Computed values

crystal & symmetry & functional & c33 [GPa] & c44 [GPa] & c66 [GPa] & lab value \\
\hline
rock-salt RbBr & - & AM05 & 25.7 & 4.3 & 4.3 & C44 3.8 GPa (295 K) \\
alpha-Ti3AlC2 & - & BEEF-vdW & 297 & 121 & 139 & - \\
Zr2InC MAX phase & P63/mmc & PBE & 216 & 72.7 & 94.0 & - \\
CeCu2Si2 & #139 & vdW-DF3-opt2 & 194 & 92.0 & 68.6 & - \\
zircon TbVO4 & - & revPBE+D3 & 297 & 44.6 & 14.8 & C66 13.1 GPa \\
FeOCl & #59 & r2SCAN & 16.7 & 6.1 & 54.2 & - \\
YbAgGe & P-62m & revPBE & 84.2 & 43.9 & 26.5 & C33 39.7 GPa (hexagonal, single crystal, 4.2 K, zero field, ultrasonic phase comparison), C44 34.4 GPa (single crystal, 4.2 K, zero magnetic field, ultrasonic phase comparison), C66 25 GPa (single crystal, 4.2 K, zero magnetic field, ultrasonic phase comparison) \\
2H-SnS2 & P-3m1 & HSEsol & 9.5 & 4.2 & 49.0 & C33 39 GPa (2H (also labelled 1T), trigonal berndtite, single crystal, 295 K, rho*v_L^2 from time-domain Brillouin scattering velocity) \\